DFT results

Cu<sub>5</sub>S<sub>2</sub>SeTe<sub>2</sub> [R3m, no. 160]; r2SCAN+D3(BJ)-ATM; formation energy: -0.15 eV atom⁻¹
In<sub>2</sub>Ga<sub>3</sub>P<sub>4</sub>As [Imm2, no. 44]; DFT (LDA); electron effective mass m*: 0.06 m₀
D019 WCo<sub>3</sub>, under uniaxial strain of -1% in the [0001] direction; DFT (r2SCAN); net magnetic moment μ: 0.39 μ_B/atom
BaSrBiI [R3m, no. 160]; DFT-PBEsol (remark: doubtful); mean electronic dielectric constant ε<sub>∞</sub>: 7.766; n<sub>avg</sub> (long-wavelength limit, mean over directions): 2.787
MgHf3N [Pm-3m]; hybrid DFT (HSE06); electronic density of states near the Fermi level (within about 0.2 eV): 0.428 states/eV per atom
fct CoPt, under uniaxial strain of +1.2% in the [110] direction; DFT-PBEsol; volume: 13.0 Å³/atom [experimental value: unstrained CoPt (P4/mmm): volume 13.34 Å³/atom (diffraction)]
CuAuSn [I4/mmm, no. 139], under uniaxial strain of +4.5% in the [110] direction; hybrid DFT (HSE06); calculated energy band gap: 0.00 eV
CoNiCu<sub>4</sub> [P2/m, no. 10]; hybrid DFT (HSE06); net magnetic moment μ: 0.52 μ_B/atom
ReRh<sub>2</sub> [Cmcm, no. 63], (010)-plane biaxial strain: +2%; DFT (r2SCAN) (remark: without LO-TO splitting); maximum zone-center phonon frequency (no LO-TO splitting): 241 cm-1
In<sub>2</sub>SbBi [I-42d, no. 122]; PET-MAD-S 1.6+D3(BJ) (machine-learned potential); formation energy: -0.13 eV atom⁻¹
B2CSe [I-42d], on the lattice of B2CS; DFT (r2SCAN) (remark: doubtful); mean electronic dielectric constant ε<sub>∞</sub>: 8.130; n<sub>avg</sub> (long-wavelength limit, mean over directions): 2.851
Cd<sub>3</sub>As<sub>2</sub>O<sub>8</sub> [P-1, no. 2]; DFT (r2SCAN); electron effective mass m*: 0.31 m₀
Cs<sub>2</sub>Ga<sub>2</sub>BrCl<sub>5</sub> [P1, no. 1]; DFT-PBEsol; frequency of the lowest Γ-point optical mode (negative values denote imaginary frequencies): 32.07 cm-1; mean electronic dielectric constant ε<sub>∞</sub>: 2.824; n<sub>avg</sub> (long-wavelength limit, mean over directions): 1.681
AuCuGa<sub>2</sub>Te<sub>4</sub> [I-42m, no. 121]; WC; formation energy: -0.21 eV atom⁻¹
In<sub>4</sub>AsSb<sub>3</sub> [Pmm2, no. 25], (001)-plane biaxial strain: +2%; DFT (r2SCAN); volume: 34.0 Å³/atom
Mg3HgS2Te2 [P3m1]; PET-OMat-S (machine-learned potential); volume: 29.0 Å³/atom